First-principles data

Calculations on LiSrBiSe3 [Imm2] with r²SCAN+rVV10 yield a ΔHf of -1.30 eV atom⁻¹. With r²SCAN, we obtain for Li2TlAs [R3m] a cell volume per atom of 20.1 Å³/atom. Calculations on MgTlBiH [P4/nmm, No. 129] with PBEsol yield a logarithmically averaged phonon energy ħω_log of 6.1 meV, a clean-limit London penetration depth of 48 nm, a clean-limit coherence length of 221 nm, a relative spread of the superconducting gap Δk across the Fermi surface of 41 % and a twice the first moment of the Eliashberg function α²F(ω) of 350 meV². With r²SCAN, we obtain for pyrochlore Nd2Zr2O7 a high-frequency dielectric constant of 4.44, a wavenumber of the lowest optical phonon at the Γ point of 45 cm-1, a frequency of the highest optical mode at the Γ point (LO–TO splitting included) of 752 cm-1 and a mean wavenumber of the polar vibrational modes of 149 cm-1. Calculations on YPdGe [Imm2, No. 44] with PBEsol, at 300 K with vibrations yield a vibrationally corrected PBEsol equilibrium volume at room temperature of 19.12 Å³/atom. With r²SCAN, we obtain for SrCd3Ga2 [P6/mmm] a cell volume per atom of 23.7 Å³/atom. Calculations on K8Li6Be6GeF30 [Pm-3] with r²SCAN+rVV10 yield a calculated VBM–CBM gap of 7.18 eV. Calculations on CuZnP [F-43m, No. 216] with HSE06, of the electrons alone, at long wavelengths yield a birefringence Δn of 0.000 and an index of refraction (n) of 3.870. Calculations on Rb2MoSe4 [Pnma, No. 62] with r²SCAN+rVV10 yield a static dielectric constant ε0 of 8.1. With r²SCAN+rVV10, we obtain for K4In13Bi10 [I-43m, No. 217] a wavenumber of the softest optical phonon of 18 cm-1, an ω_max(Γ) without LO-TO splitting of 164 cm-1 and a frequency of K vibrating in phase with its periodic images of 49 cm-1. With r²SCAN, we obtain for SrPdGa3 [Cmcm, No. 63] a ΔHf of -0.66 eV atom⁻¹. With r²SCAN, for the best-conducting or the mean polarisation, we obtain for YPtGa [Pnma, No. 62] an energy of the first plasmon for the polarisation of highest conductivity or averaged over polarisations of 14.25 eV. Calculations on NaInNb2Te4 [P-3m1, No. 164] with r²SCAN+rVV10 yield a ΔHf of -0.58 eV atom⁻¹. With r²SCAN, we obtain for TlPb(CO3)F [P-6m2, No. 187] a cell volume per atom of 17.1 Å³/atom. With r²SCAN, we obtain for beta-Li3PO4 [Pmn21, No. 31] (temperature: 300) a lattice thermal conductivity along the most conductive direction at room temperature (BTE, r2SCAN) of 19.83 W m-1 K-1, a mean κ_lat at room temperature with no phonon–isotope scattering (r2SCAN phonon BTE) of 16.63 W m-1 K-1, a 4ph scattering rate Γ_4ph normalised by the total rate for heat-carrying modes at room temperature (BTE with r2SCAN force constants) of 6 % and a phonon mean free path at 50% cumulative lattice thermal conductivity at room temperature (BTE, r2SCAN) of 52.5 nm. Calculations on NaZn2AlO4 [I-42m, No. 121] with r²SCAN yield a cell volume per atom of 11.7 Å³/atom. With r²SCAN, we obtain for BaPt2Al2 [I4/mmm, No. 139] a line resistivity at 8 nm linewidth and 300 K (square cross-section, r2SCAN) of 21.1 μΩ·cm. With r²SCAN, of the electrons alone, at long wavelengths, we obtain for Hf2ZrSe6 [P-31m, No. 162] an index of refraction (n) of 3.026 and a birefringence Δn of 1.086. Calculations on In2HSe3I [Cm, No. 8] with r²SCAN+rVV10 yield a density of 5.28 g cm⁻³, an energy relative to the most stable decomposition products of 75 meV atom⁻¹ and a cohesive energy per atom of 2.91 eV atom⁻¹. With r²SCAN+rVV10, we obtain for hexagonal GeSb2Te4 [R-3m, No. 166] a ΔHf of -0.10 eV atom⁻¹. In the lab, GeSb2Te4 (R-3m) shows a formation enthalpy of -79.14 kJ/mol (layered tetradymite-like, 298 K, silver-saturated, extrapolated from 455-505 K, EMF of galvanic cells). Calculations on TiGeO3 [R-3, No. 148] with an independent-particle absorption spectrum (r²SCAN, shifted to HSE06's gap) yield a birefringence value (Δn) at λ = 589 nm of 0.217, a n(589 nm) of 2.42 and a calculated optical absorption edge minus bandgap of 0.48 eV. With r²SCAN, we obtain for Li2CdTl [Fm-3m, No. 225] a density of 7.22 g cm⁻³, an energy relative to the most stable decomposition products of 10 meV atom⁻¹, a cohesive energy per atom of 1.83 eV atom⁻¹ and an electronic DOS g(EF) of 0.29 per eV per atom. With r²SCAN+rVV10, we obtain for NaInS2 [R-3m] a cell volume per atom of 20.7 Å³/atom. Experiment gives it a volume of 20.76 Å³/atom (diffraction). Calculations on Al3Ge [P63/mmc] with r²SCAN yield a ΔHf of 0.17 eV atom⁻¹.